Simulation summary

Stillinger-Weber (force field) predicts that Cd3ZnSe4 in Cm has a lowest optical phonon at the zone centre (negative if imaginary) of 74.33 cm⁻¹.
HSE06@PBE gives MgCd2ZnSe4 in #156 a theoretical smallest direct gap of 1.915 eV.
HSE06@PBE predicts that CsNaCl2 in #166 has a theoretical smallest direct gap of 5.849 eV.
PBE predicts that Nb5Mn5Si6 in #157 (P = 4 GPa) has a change in volume of -2.428 %.
r2SCAN+rVV10 gives LiSn2Si4 in #38 (remark: doubtful) a density of states within about 0.2 eV of the Fermi level of 0.386 states/eV per atom.
PBEsol predicts that FeCo3PtNi3 in Pmm2 (+2.4% uniaxial strain along [010]) has a lattice constant a of 2.526 Å, a lattice constant b of 8.281 Å, a lattice constant c of 4.345 Å, a density of 11.03 g/cm³, a mean distance to the nearest neighbour of 2.471 Å and a shortest distance from Co to its first shell of neighbours of 2.450 Å.
SevenNet-l3i5 (machine-learned potential) predicts that LiScNbS4 in P2/m has a volume of 19.5 Å³/atom.
PET-OMAD-S (machine-learned potential) gives ScAl3C3 in #194 (under biaxial strain of +0.75% in the (0001) plane) a volume of 11.6 Å³/atom. In the lab, unstrained ScAl3C3 (P63/mmc) shows a volume of 11.68 Å³/atom (diffraction).
PBEsol gives Sn3C2Ge in #119 (under uniaxial strain of +2% in the [110] direction) a mean transverse strain of -0.643 %.
PBE predicts that VW2MoS8 in #156 (remark: doubtful: it includes the strain energy of another functional's geometry) has a formation energy of -0.88 eV/atom.
PBE predicts that SbAlPAs in P3m1 (remark: without LO-TO splitting) has a highest zone-center phonon of 465 cm-1.
AM05 predicts that SnGe in #186 has a formation energy of 0.04 eV/atom.